Simulation summary

Within PET-MAD-S 1.6 (machine-learned potential), Zr2Al (I4/mcm) is found to have a volume per atom of 21.3 Å³/atom.
Within PBEsol, AgAlSnSe4 (I-4, tetragonal) is found to have a volume per atom of 26.2 Å³/atom.
In5N2PAs2 (Imm2, orthorhombic) was studied in PBEsol, where its volume per atom equals 21.7 Å³/atom.
Within PET-OMat-S (machine-learned potential), AuZn2Al (I-4m2) is found to have a volume per atom of 15.8 Å³/atom.
Within PBEsol, Ba2In2O5 (P4/mmm, tetragonal) is found to have a volume per atom of 16.2 Å³/atom. Measurements on Ba2In2O5 (Ima2) find a volume of 16.97 Å³/atom (diffraction).
Within HSE06, Hf2CrN3 (Immm, orthorhombic) is found to have a volume per atom of 11.0 Å³/atom.
Within r2SCAN, Sn3Ge4C3 (Cm, monoclinic) is found to have a volume per atom of 17.9 Å³/atom.
Within PET-MAD-S 1.6 (machine-learned potential), Ti3Pd (I4/mmm, tetragonal) is found to have a volume per atom of 16.2 Å³/atom.